Computed values

Compound  Symmetry  System  Functional  Remark  net magnetic moment μ [μB per atom]  measured
La2RuCoO6  Fm-3m  -  HSE  -  0.50  -
MgEu5Sb3  P63/mcm  -  PBE+U  -  3.98  -
Ta3VSe10  Pmm2  -  GGA-PBE  -  0.06  -
Mn2Ni4InGa  R-3m  -  r²SCAN  -  1.16  Mn2Ni4InGa (alloy, Fm-3m): saturation moment per atom = 1.034 μB (6 K, SQUID magnetometry)
WMoBi2Cl2  P-6m2  -  HSEsol  -  0.33  -
MoZrTiS6  -  two-dimensional crystal  HSE  -  0.22  -
Eu2STe  P4/mmm  -  HSE  -  3.50  -
spinel CdCr2O4  Fd-3m  spins ferromagnetic  GGA-PBEsol  -  0.86  -
MoSn3S8  R-3m  (11-20) biaxial strain, ε = -2.4%  r²SCAN+rVV10  -  0.17  -
Mn  Im-3m  -  GGA-PBEsol  not the ground state  0.70  -
HfVSe4  P2/m  +1.5% biaxial strain in the (100) plane, other dimensions held  GGA-PBEsol  -  0.19  -
VReS4  P-3m1  -  GGA-PBE  -  0.09  -
SrRuO3  Imma  -  revPBE  -  0.38  SrRuO3 (GdFeO3-type orthorhombic perovskite, Pnma): saturation moment per atom = 0.32 μB (approximate)
BiRuAl2O6  R3  under 5 GPa pressure  r²SCAN  -  0.10  -
FeCoB2  Pmn2_1  -  LDA  -  0.26  -
Fe2Co3Ag3  Pmmm  -  GGA-PBE  -  1.34  -